Crystal & Symmetry & Theory & Volume [Å³ per atom] & observed \\
\hline
Zr2CSi & Pmc2_1 & DFT (PBEsol) & 14.3 & - \\
GaYO3 & I4/mcm & MACE-MPA-0 (machine-learned potential) & 11.3 & - \\
InN & - & r2SCAN meta-GGA & 15.6 & volume = 15.39 Å³/atom (diffraction) \\
Te2Se & C2 & r²SCAN+D3(BJ) & 31.2 & - \\
InSb & - & MACE-MPA-0 (machine-learned potential) & 36.1 & volume = 34.12 Å³/atom (diffraction) \\
hcp Mg & P6_3/mmc & r2SCAN meta-GGA & 22.6 & volume = 23.24 Å³/atom (diffraction) \\
CoVZr2H6 & Amm2 & DFT (PBE) & 8.4 & - \\
Al2ScP3 & P-6m2 & DFT (PBEsol) & 16.7 & - \\
SnHfIn2Cu2O8 & Imm2 & DFT (PBEsol) & 12.7 & - \\
In5AlAs6 & Cm & PET-OMAD-S (machine-learned potential) & 27.3 & - \\
Ga4AlPAs4 & Imm2 & MACE-MPA-0 (machine-learned potential) & 23.0 & - \\
InGaAl2Sb4 & I-42m & SevenNet-0 (machine-learned potential) & 31.7 & - \\
SnGeO4 & P2_1/c & DFT (PBEsol) & 10.8 & - \\
ZrHf5N6O3 & Cm & MACE-MPA-0+D3(BJ) (machine-learned potential) & 11.8 & - \\
TiNi2O4 & Fd-3m & SevenNet-0 (machine-learned potential) & 10.7 & - \\
CoFe2Mn2 & Cm & DFT (PBEsol) & 10.1 & - \\